Computed values

Within DFT (LDA), CaZnO₂ in C2/m is found to have a mean electron effective mass of 0.35 m_e.

Within BLYP, GeZrO₄ in P4̄m2 (same cell size and shape as HfZrO₄) (remark: doubtful: the gap is so narrow that the bands may be crossed or inverted) is found to have a computed smallest direct gap of 0.121 eV.

Mg₄Sn₂SiGeN₈ in P1 was studied in RPBE, where its mean electron effective mass equals 0.22 m_e.

Within DFT (LDA), bütschliite K₂CaC₂O₆ ((0001)-plane biaxial strain: -1.5%) is found to have a hole mass (harmonic mean over directions) of 1.930 m_e, an energy relative to the unstrained cell of 3.012 meV/atom and a mean in-plane stress, positive in tension of -2.209 GPa.

Within rigid-ion Morse (force field), tetragonal BaTiO₃ (+1% [001] uniaxial strain) (remark: doubtful) is found to have a volume of 13 Å³/atom. As measured, unstrained BaTiO3 (P4mm) has a volume of 12.86 Å³/atom (diffraction).

ordered InTe₀.₅Se₀.₅ in R3m was studied in r²SCANh, where its computed band gap equals 0.8 eV.

La₂NiTiO₆ in P4/mmm (at p = 6 GPa) was studied in DFT-PBEsol, where its net magnetic moment equals 0.0 μB/atom.

Ni₆SnGeSi in P6̄ was studied in DFT-PBE, where its formation energy equals -0.3 eV/atom.

AlTaO₄ in Cmc2₁ was studied in DFT-PBE, where its density equals 6.142 g/cm³, its mean distance to the nearest neighbour equals 1.851 Å, its lattice constant a equals 3.635 Å, its lattice constant b equals 16.12 Å, its lattice constant c equals 5.018 Å and its mean distance from the Al site to its 7 nearest neighbours equals 2.237 Å. As measured, AlTaO4 (alumotantite, Pbcn) has a density of 7.47 g/cm³.

VSnS₄ in Cmmm was studied in DFT (LDA), where its net magnetic moment equals 0.2 μB/atom.

CuW₃ in Fm3̄m was studied in RPBE (remark: doubtful), where its mean Fermi velocity equals 2.404 10⁵ m/s.

Within DFT-PBE, In₂AuSn in P3m1 is found to have a density of 8.724 g/cm³, a mean distance to the nearest neighbour of 2.983 Å and a mean distance from the Au site to its 6 nearest neighbours of 2.876 Å.